Experimentally, Al4C3 (R-3m) has a band gap of 2.3 eV (single crystal, optical absorption). rhombohedral Al4C3 (R-3m, rhombohedral) was studied in GW (G₀W₀@PBEsol), where its calculated largest gap near EF equals 1.975 eV and its calculated energy of the lowest unoccupied state relative to the highest occupied state equals 1.975 eV. The (100) surface of Zr2AuGe2 (P4/mbm) (3.4 Å film) was studied in DFT-PBEsol, where its E_vac − EF equals 4.57 eV. Within DFT-PBEsol, the (10-11) surface of MgAg3Ga3 (R-3) (12.2 Å film) is found to have an E_vac − EF of 4.22 eV. Within DFT (r2SCAN), the (010) surface of Ti2Nb3N5 (C2/m) (6.5 Å film) is found to have an E_vac − EF of 2.73 eV. Within r2SCAN+D3(BJ)+SOC, Zn replacing Ge in V6GeSb (Pm-3, cubic) (substituted fraction x = 1/4) is found to have a substitutional energy of 2.02 eV. InGa2Al2P5 (Cm, monoclinic) was studied in hybrid DFT (HSE06), where its calculated largest gap near EF equals 2.214 eV and its calculated energy of the lowest unoccupied state relative to the highest occupied state equals 2.214 eV. Neutral antisite Co on the Ta sublattice in TaIrCoAl (P4mm, tetragonal) (32-atom cell, μi = μi(pure element)) was studied in hybrid DFT (HSE06) (remark: doubtful: it includes the strain energy of another functional's geometry), where its formation energy E_f equals 1.43 eV. SrSn5 (Immm, orthorhombic) was studied in TASK, where its calculated band gap Eg equals 0.00 eV. Within DFT (r2SCAN), a (010)-oriented AgTeI surface (C2/m, monoclinic) (6.3 Å thick) (remark: doubtful: it includes the strain energy of another functional's geometry) is found to have a surface energy σ of 0.36 J m-2. Within DFT (r2SCAN), a (0001)-oriented Pt2AuTe3 surface (P-3m1, trigonal) (15.3 Å thick) is found to have a N(E) within ~0.2 eV of EF of 0.288 states/eV per atom. A neutral native Rb interstitial in RbMg4Sb3 (R-3m, rhombohedral) (32-atom simulation cell) was studied in DFT (r2SCAN) (remark: doubtful: the moment doesn't fit the electron count, so bands are partly filled on this k-mesh), where its total spin moment ms of the cell equals 0.556 μB and its largest on-site spin moment equals 0.036 μB. Within HISS, CoPdNi2 (I-4m2) (remark: doubtful: the cells may be in different spin or electronic states, so their differences needn't come from the stated change) is found to have a net spin moment of 1.08 μB/atom. Within OFR2, Cr2Ni5Rh (I4/mmm) is found to have a N(E) within ~0.4 eV of EF of 1.221 states/eV per atom, a spin polarization ratio near the Fermi energy of 54.74 % and a largest on-site spin moment of 2.281 μB. a (11-20)-oriented La6Co2Pd surface (P-31m, trigonal) (3.5 Å thick) was studied in DFT-PBEsol, where its E_vac − EF equals 2.74 eV. Within DFT (r2SCAN), Ge replacing Te in zinc blende ZnTe (substituted fraction x = 1/16) is found to have an a-axis length of 6.086 angstrom, a ⟨d⟩ from the doped site to its 4 NNs of 2.445 angstrom and a ΔV/V (per-atom volumes) of -1.361 %. Within PBEsol+DMFT, Sr2MnTe2F2 (P-4m2) is found to have a max. long-lived d moment (PM state) of 4.813 μB and a largest instantaneous d-shell magnetic moment of 4.833 μB. Within r2SCAN+SOC, Pb replacing In (next to 6 Cu and 6 In) in CuIn (C2/m, monoclinic) (substituted fraction x = 1/15) is found to have a N(E) within ~0.4 eV of EF of 0.255 states/eV per atom. Within DFT (r2SCAN), Zr4Pt4SnGeSi2 (Pm, monoclinic) (remark: doubtful) is found to have a me* of 1.07 m_0. The (110) surface of HfRhCuAl (F-43m) (6.6 Å film) was studied in DFT (r2SCAN), where its N(E) within ~0.2 eV of EF equals 0.513 states/eV per atom. Neutral antisite S on the Pt sublattice (site 1 of 5) in Pt5S5Se4Te (P3m1, trigonal) (45-atom simulation cell) was studied in rev-vdW-DF2, where its N(E) within ~0.4 eV of EF equals 0.244 states/eV per atom. A 2D sheet of Mg2VI6 (C2/m, monoclinic) (2-layer-thick film) was studied in EV93, where its valence band maximum below the vacuum level equals 4.55 eV. P replacing N (next to 6 Nb) in TiNb2N3 (P-6m2, hexagonal) (substituted fraction x = 1/12) was studied in DFT-PBEsol, where its substitutional energy equals 3.22 eV. Within hybrid DFT (HSE06), Cd substituting for Li in LiBeSb (Cmc21) (1 in 8) is found to have a calculated energy of the lowest unoccupied state relative to the highest occupied state of 0.000 eV. Neutral antisite Y on the Sc sublattice in Y2ScGaN4 (C2/m, monoclinic) (32-atom cell, μi = μi(pure element)) was studied in PET-OMat-S (machine-learned potential), where its formation energy E_f equals 0.55 eV. F substituting for O (next to 1 Nb) in Li2TaNbO6 (Pmm2) (1 in 18) was studied in DFT (r2SCAN) (remark: doubtful), where its total spin moment ms of the cell equals 0.111 μB and its largest on-site spin moment equals 0.032 μB. Within PET-OMat-S (machine-learned potential), ZrNiCuAl (F-43m, cubic) is found to have a longitudinal wave velocity of the polycrystalline aggregate of 5.362 km/s, an aggregate shear-wave velocity VS of 2.517 km/s and a Debye temperature (elastic) of 344.6 K. A (11-20) film of Mg4Pt2GaGe (about 11 Å thick (on the ordered crystal's own axes), with Cd for the outermost Mg) was studied in HISS, where its calculated band gap Eg equals 0.00 eV. A sheet of Ag2WSe4 (I-42m) (2 layers) was studied in HISS, where its electron affinity χ equals 3.97 eV. Ta3Fe8Sn (R3m, rhombohedral) was studied in PET-OMat-S (machine-learned potential), where its Voigt–Reuss–Hill shear modulus equals 70.50 GPa, its VRH-averaged elastic modulus E equals 180.4 GPa, its elastic constant C11 equals 236.8 GPa, its elastic constant C12 equals 89.54 GPa, its elastic constant C13 equals 80.89 GPa and its elastic constant C33 equals 249.2 GPa. Within DFT (r2SCAN), the (100) surface of ZrMn2B2 (I4/mmm) (6.7 Å film) is found to have an E_vac − EF of 4.27 eV. Within hybrid DFT (HSE06), a neutral vacancy on the Ga sublattice (site 6 of 8) in ordered GaP0.375As0.625 (Cm, monoclinic) (32-atom cell, μi = μi(pure element)) (remark: doubtful: it includes the strain energy of another functional's geometry) is found to have a formation energy E_f of 4.09 eV. a (100)-oriented BaH2TeO2F4 surface (Pmn21, orthorhombic) (12.3 Å thick) was studied in hybrid DFT (HSE06), where its electron affinity χ equals 1.52 eV.